DFT results

formula, space group, system, theory, remark, result, experiment
WMoSeTe3, No. 156, "Mo_Te^0 (site 1 of 3), 24 atoms/cell", PBE, -, calculated HOMO-LUMO gap 0.000 eV, -
MgCdZnO3, Cm, "(010) surface, 8.3 Å film", r²SCAN+D3(BJ), -, valence band maximum below the vacuum level 5.83 eV, -
zinc-blende HgTe, -, -, PBE, -, V/N 37.0 Å³ per atom, volume = 33.50 Å³/atom (diffraction)
TiS3, No. 11, "2D slab, 1 ML", r²SCAN+D3(BJ), -, cleavage energy E_cl 0.41 J/m^2, -
CaZnO2, No. 166, "(11-20) surface plane, 4.8 Å thick film", PBEsol, -, surface energy per unit area 1.51 J/m^2, -
Zr3PtS4Te4, Pm, "As substituting for S (site 1 of 4), 1 in 8", r²SCAN+D3(BJ), -, unit-cell edge length a 6.527 Å; b-axis lattice constant 3.792 Å; lattice parameter c 12.55 Å; average distance from the impurity site to the 3 nearest atoms 2.635 Å; relative variation of the volume per atom -0.389 %, -
MoNi4, I4/m, "(110) surface, 12.2 Å film", LDA, -, work function 4.57 eV, -
LaTaO4, No. 36, "(010) surface plane, 22.5 Å thick film", PBE, -, valence band maximum below the vacuum level 6.09 eV, -
LiPd2Sb, No. 225, "(110) surface plane, 9.0 Å thick film", PBE, -, surface energy per unit area 0.69 J/m^2, -
TiMoSi2, No. 11, "(100) surface plane, 9.7 Å thick film", vdW-DF-cx, doubtful: it includes the strain energy of another functional's geometry, surface energy per unit area 1.98 J/m^2, -
ordered Ge0.5Si0.5O2, No. 31, "(100) surface plane, 8.4 Å thick film", PBEsol, -, average nearest-neighbor distance 1.754 Å; film thickness (nucleus to nucleus) 7.552 Å; min. internuclear distance 1.660 Å, -
1T-NiTe2, No. 164, "Te_Ni^0, supercell size: 27 atoms, chemical potential limit: Ni-rich", PW91, doubtful: it includes the strain energy of another functional's geometry, formation enthalpy 2.01 eV, -
Lu2Pt2BiSb, No. 160, "(11-20) surface plane, 4.6 Å thick film", PBEsol, -, average nearest-neighbor distance 2.656 Å; film thickness (nucleus to nucleus) 2.833 Å; min. internuclear distance 2.579 Å, -
ordered Si0.5Ge0.5, No. 45, -, PBEsol, -, density of states within about 0.4 eV of the Fermi energy 0.146 states/eV per atom, -
D023 ZrAl3, I4/mmm, "(100) surface, 8.0 Å film", PBEsol, -, average nearest-neighbor distance 2.811 Å; film thickness (nucleus to nucleus) 6.260 Å; min. internuclear distance 2.773 Å, -
Bi4P4Te3S3, No. 10, -, PBEsol, -, V/N 24.7 Å³ per atom, -
Ti3CN2, No. 12, "N_C^0, 30-atom cell, μ_i = μ_i(pure element)", r2SCAN, doubtful: it includes the strain energy of another functional's geometry, formation enthalpy -1.70 eV, -
Ag3Na5O4, No. 139, "Na_Ag^0 (site 1 of 2), 24-atom cell, μ_i = μ_i(pure element)", PBE, -, formation enthalpy -1.26 eV, -
hcp Cu, No. 194, "(10-10) surface plane, 8.7 Å thick film", PBE, doubtful: it includes the strain energy of another functional's geometry, surface energy per unit area 1.74 J/m^2, Cu (Fm-3m): mean surface energy = 1.65 J/m² (solid-vapour)
galena (PbS), -, "(001) surface plane, 8.9 Å thick film", PBEsol, -, average nearest-neighbor distance 2.851 Å; film thickness (nucleus to nucleus) 5.725 Å; min. internuclear distance 2.839 Å, -
alpha-WB, I41/amd, -, PBEsol, -, ΔE_f -0.42 eV atom⁻¹, "formation enthalpy = -63 kJ/mol (α, tetragonal Bg α-MoB-type, 298 K)"
half-Heusler YPtSb, -, "Y-site vanadium, 25% V doping", PBEsol, -, total magnetization of the cell 1.969 μ_B; largest local spin magnetic moment μ_spin 1.921 μ_B, -
t-HfO2, -, "(100) surface plane, 3.5 Å thick film", r2SCAN, -, valence band maximum below the vacuum level 6.45 eV, -
In2AlP2As, No. 156, -, HSEsol, -, calculated widest gap in the density of states around E_F 1.217 eV; calculated HOMO-LUMO gap 1.217 eV, -